PET-OMAD-S (machine-learned potential) gives trigonal In<sub>7</sub>Pb<sub>2</sub> (space group P-31m) a shear modulus (Hill average) of 6.00 GPa, a Young's modulus (Hill average) of 17.19 GPa, an elastic constant C11 of 56.90 GPa, an elastic constant C12 of 37.06 GPa, an elastic constant C13 of 32.26 GPa and an elastic constant C33 of 60.36 GPa. PBEsol gives orthorhombic WNbO<sub>4</sub> (space group Imm2) a volume of 16.5 Å³/atom. r²SCAN predicts that monoclinic AsNO (space group Cc) has a lowest optical phonon at the zone centre (negative if imaginary) of 185.4 cm⁻¹, a mean lattice thermal conductivity at 300 K of 28.92 W/(m K) and a mean lattice thermal conductivity at 300 K with a single isotope of each element of 28.93 W/(m K). rVV10 gives monoclinic Ga<sub>2</sub>AlTe<sub>3</sub> (space group C2/m) (+2.4% uniaxial strain along [010]) a calculated smallest direct gap of 0.802 eV. MS-PBEl predicts that trigonal Ti<sub>4</sub>ZrS<sub>5</sub>Se<sub>5</sub> (space group P3m1) has a density of states within about 0.4 eV of the Fermi level of 0.253 states/eV per atom. PET-OMat-S (machine-learned potential) gives rhombohedral Hg<sub>7</sub>S<sub>4</sub>Te<sub>3</sub> (space group R3m) a volume of 31.1 Å³/atom. HISS gives trigonal Ga<sub>3</sub>PAsSb (space group P3m1) a calculated smallest direct gap of 0.630 eV and a hole mass (harmonic mean over directions) of 0.200 m_e. HSE03 predicts that VNbSiGe (space group Pmm2) has a density of states within about 0.2 eV of the Fermi level of 0.425 states/eV per atom, a mean Fermi velocity of 5.088 10⁵ m/s, a shear modulus (Hill average) of 66.75 GPa, a Young's modulus (Hill average) of 177.4 GPa, a Poisson's ratio (Hill average) of 0.329 and a longitudinal speed of sound in a polycrystal of 6.216 km/s. When unstrained CrSiTe3 (R-3) is measured, the highest zone-centre phonon is 518.4 cm⁻¹ (single crystal, high-resolution Raman). rVV10 gives rhombohedral CrSiTe<sub>3</sub> (space group R-3) (+2.4% uniaxial strain along [1-100]) (remark: without LO-TO splitting) a top optical phonon of 483 cm-1. HSE06 gives rhombohedral Sc<sub>5</sub>In<sub>3</sub>N<sub>8</sub> (space group R-3m) a volume of 11.7 Å³/atom. Experimentally, Ti3Al (P63/mmc) has a C11 of 183.2 GPa (single crystal, rectangular parallelepiped resonance), a C12 of 87.8 GPa, a C13 of 61.2 GPa, a C33 of 225.1 GPa (single crystal, rectangular parallelepiped resonance) and a C44 of 64.1 GPa (single crystal, rectangular parallelepiped resonance). PET-OMAD-S (machine-learned potential) gives D019 Ti<sub>3</sub>Al an elastic constant C11 of -842.8 GPa, an elastic constant C12 of 1099 GPa, an elastic constant C13 of 72.18 GPa, an elastic constant C33 of 187.7 GPa and an elastic constant C44 of 6.62 GPa. LDA gives orthorhombic SnGe<sub>5</sub>C<sub>2</sub> (space group Cmm2) (at 8 GPa) a volume of 16.0 Å³/atom. r2SCAN+D3(BJ)-ATM predicts that CsLuO2 (space group P63/mmc) has a lowest optical phonon at the zone centre (negative if imaginary) of 35.44 cm⁻¹, a mean electronic relative permittivity of 3.945, a long-wavelength refractive index (mean over directions) of 1.986 and a birefringence (extraordinary less ordinary index) of -0.049. PBEsol predicts that rhombohedral Y<sub>2</sub>In<sub>2</sub>BN<sub>5</sub> (space group R-3m) has a lowest optical phonon at the zone centre (negative if imaginary) of -502.1 cm⁻¹. PET-OMat-S (machine-learned potential) predicts that SrNi2In3 (space group P6/mmm) has a volume of 21.6 Å³/atom. OFR2 gives monoclinic Ba<sub>2</sub>ZnO<sub>2</sub>Br<sub>2</sub> (space group C2/m) (on the lattice of Sr2ZnO2Br2) a calculated band gap of 4.16 eV. r2SCAN-L predicts that cubic YPd<sub>2</sub>Ga (space group Fm-3m) has a volume of 18.0 Å³/atom. r2SCAN+SOC gives hexagonal Ta<sub>4</sub>TiVN<sub>6</sub> (space group P-6) an energy of formation of -1.39 eV/atom. r²SCAN predicts that AlB3As4 (space group R3m) (remark: without LO-TO splitting) has a top optical phonon of 684 cm-1. r²SCAN predicts that rhombohedral NiAuIn<sub>2</sub> (space group R3m) has a volume of 19.5 Å³/atom. TM predicts that Hf2MoN (space group Immm) has a density of states within about 0.2 eV of the Fermi level of 0.657 states/eV per atom and a mean Fermi velocity of 2.929 10⁵ m/s. PBEsol gives orthorhombic Nb<sub>3</sub>MoRu<sub>2</sub> (space group Cmmm) (-1.5% biaxial strain in the (001) plane) a volume of 15.5 Å³/atom. r²SCAN gives SrLaAg2P2 (space group P-3m1) a density of 6.072 g/cm³, a mean distance to the nearest neighbour of 2.761 Å, a lattice constant a of 4.352 Å, a lattice constant c of 8.407 Å and a mean distance from the Ag site to its 3 nearest neighbours of 2.513 Å. HSE06 predicts that monoclinic Fr<sub>2</sub>Tl<sub>2</sub>IBr<sub>3</sub> (space group Pm) has an energy of mixing from FrTlBr2 and FrTlI2 in the R-3m structure of 4.771 meV/atom.